With PBE, we obtain for a (100)-oriented surface of GeSiO4 (P-421m) (8.6-Å-thick slab) a computed band gap of 2.87 eV.
With PBE, we obtain for Rh5Ti3 (Pbam) a lattice constant a of 5.407 Å, a lattice constant b of 10.50 Å and a lattice constant c of 4.121 Å. When it is measured, a = 5.36, b = 10.42, c = 4.08 Å (diffraction, on the paper's own axes).
Calculations on Bi_Sn (4-fold site) in spinel Sn3N4 (Fd-3m) (1 of 12 replaced) with PBEsol (remark: doubtful) yield a net spin moment of the cell of 0.160 μB and a largest spin moment on one atom of 0.024 μB.
With LDA, we obtain for Nb3WO8 (C2/m) a density of states within about 0.4 eV of the Fermi level of 0.449 states/eV per atom.
With PBEsol, we obtain for a (001)-oriented surface of Co2GeSi (P21) (9.1-Å-thick slab) a work function of 4.41 eV.
With HSEsol, we obtain for pyrochlore Hf2La2O7 a computed band gap of 6.01 eV. Experimentally, Hf2La2O7 (pyrochlore, Fd-3m) has an optical gap of 5.55 eV (film, indirect, annealed at 950 C, transmittance Tauc plot).
Calculations on a (11-20)-oriented surface of Cd3MgSSe3 (R3m) (4.2-Å-thick slab) with PBEsol yield an ionization potential of 5.96 eV.
Calculations on a freestanding sheet of MoWSe4 (Pmma) (thickness of 4 layers) with vdW-DF-cx yield an electron affinity of 4.15 eV.
Calculations on the (0001) surface of beta-Si3N4 (P63/m) (7.3 Å film) with SevenNet-0 (machine-learned potential) yield a surface energy of 2.65 J/m². Experiment gives Si3N4 (phase not stated) a mean surface energy of 1.8 J/m² (clean powder surface).
Calculations on Fe2CoO4 (Fd-3m) with PBEsol yield a density of states within about 0.4 eV of the Fermi level of 0.809 states/eV per atom, a spin polarisation near the Fermi level of -91.66 % and a largest spin moment on one atom of 2.193 μB.
With PBE, we obtain for NbTaNa2O6 (Fm-3m) a formation energy of -2.59 eV per atom.
Calculations on Ga2In2SSe3 (Cm) with HSE06@PBE yield a computed band gap of 1.35 eV.
With rev-vdW-DF2, we obtain for neutral V_S (next to 3 Mo) in MoSnS4 (P-6m2) (24-atom simulation cell, +2.4% equibiaxial strain parallel to (0001)) a mean outward shift of the defect site's first shell of neighbours of 0.116 Å and a largest shift of a host atom of 0.310 Å.
Calculations on a sheet of WSSe (C2/m) (2 layers) with LDA yield an electron affinity of 4.12 eV.
Calculations on neutral V_Ga (4-fold site) in Ga4Na (I4/mmm) (25-site supercell) with LDA yield a density of states within about 0.4 eV of the Fermi level of 0.291 states/eV per atom.
Calculations on a vanadium-for-Ta substitution in a sheet of TaSe2 (1 of 12 replaced) with r²SCAN yield a density of states within about 0.4 eV of the Fermi level of 0.436 states/eV per atom, a spin polarisation near the Fermi level of -1.51 %, a net spin moment of the cell of 2.879 μB and a largest spin moment on one atom of 2.047 μB.